Calculations on Mo2WTiSi8 (P4/mmm) with PET-OMat-S (machine-learned potential) yield a cell volume per atom of 13.8 Å3/atom.
With HSE06, we obtain for PtAu2 (P-3m1) a cell volume per atom of 16.6 Å3/atom.
Calculations on Al4GaAs5 (I-4) with MACE-MPA-0 (machine-learned potential) yield a cell volume per atom of 23.4 Å3/atom.
Calculations on Rh3SmC (Pm-3m) with PET-OMat-S (machine-learned potential) yield a cell volume per atom of 14.9 Å3/atom.
Calculations on In5P4Sb (Imm2) with PBEsol yield a cell volume per atom of 27.0 Å3/atom.
Calculations on Sn4STe3 (R-3m) with r2SCAN yield a cell volume per atom of 30.2 Å3/atom.
Calculations on rock-salt zinc selenide with PBEsol yield a cell volume per atom of 18.3 Å3/atom. In the lab, ZnSe (F-43m) shows a volume of 22.55 Å³/atom (diffraction).
Calculations on AgCuFr2S3O (Cm) with r2SCAN yield a cell volume per atom of 34.4 Å3/atom.
Calculations on Y3AuZn2 (P4/mmm) with HISS yield a cell volume per atom of 23.1 Å3/atom.
With r2SCAN, we obtain for ZnBeSeTe (Pmm2) (+0.5% uniaxial deformation along [001]) a cell volume per atom of 22.7 Å3/atom.
With PBEsol, we obtain for Sn2ScMg (P4/mmm) a cell volume per atom of 22.2 Å3/atom.
Calculations on K3H2F (Immm) (at 3 GPa) with r2SCAN yield a cell volume per atom of 18.6 Å3/atom.